Calculated properties

HSE06 hybrid DFT run on ZnHF in Pmn21, on the lattice of MgHF finished: calculated E_gap = 3.28 eV
SCAN+rVV10 run on AgAlU in P63/mmc finished: calculated E_gap = 0.00 eV
CAM-B3LYP run on MgK2SiSe4 in I-42m finished: calculated E_gap = 4.69 eV
HSE06 hybrid DFT run on B6Np in P4/mmm finished: calculated E_gap = 0.00 eV
DFT-LDA run on Hf2Te3SeCl4 in Cm finished: calculated E_gap = 0.38 eV
HSEsol run on HfN2Ru2Ti in Pm finished: calculated E_gap = 0.00 eV
DFT-LDA run on C2H6N10S2 in P-1, ε_biax = +1% in the (001) plane, all other strains zero finished: calculated E_gap = 2.26 eV
r2SCANh run on černýite (CdCu2S4Sn) finished: calculated E_gap = 1.01 eV [expt.: band gap = 1.38 eV]
r2SCAN-L run on Pd6SbTe2 in I4mm finished: calculated E_gap = 0.00 eV
r2SCAN+rVV10 run on PtSe2 in P63/mmc finished: calculated E_gap = 0.00 eV [expt.: PtSe2 (1T, P-3m1): band gap = 0.62 eV (film, bilayer, scanning tunneling spectroscopy)]
DFT-LDA run on ordered TiCl1.5Br1.5 in Amm2, +1.5% equibiaxial strain in (010) (remark: doubtful: the gap is so narrow that the bands may be crossed or inverted) finished: calculated E_gap = 0.09 eV
mTASK run on GaAsO3 in R3m finished: calculated E_gap = 4.41 eV
HSE06 hybrid DFT run on La2Pd3PtAgGa3 in Cm, -3% biaxial strain in the (001) plane, other dimensions held finished: calculated E_gap = 0.00 eV
HSE06 hybrid DFT run on Al2N5Sc2Y in R3m finished: calculated E_gap = 1.17 eV
HSEsol+SOC run on Ag2Co2In3Sb3 in P3m1, -3.6% strain along [1-100], no Poisson relaxation finished: calculated E_gap = 0.00 eV
r2SCAN meta-GGA run on AlNi2V in P4/mmm, +2% equibiaxial strain in (001) finished: calculated E_gap = 0.00 eV [expt.: unstrained AlNi2V (Heusler, Fm-3m): band gap = 0 eV (a metal, no gap)]